DFT-r2SCAN predicts that the (021) surface of La2AlN3 [C2/c] has an E<sub>surf</sub> of 1.3 J/m^2.
r2SCAN+rVV10 gives diplatinum silicide (Pt<sub>2</sub>Si) [I4/mmm] a volume per atom of 15 Å3/atom. When it is measured, the volume is 15.49 Å³/atom (diffraction).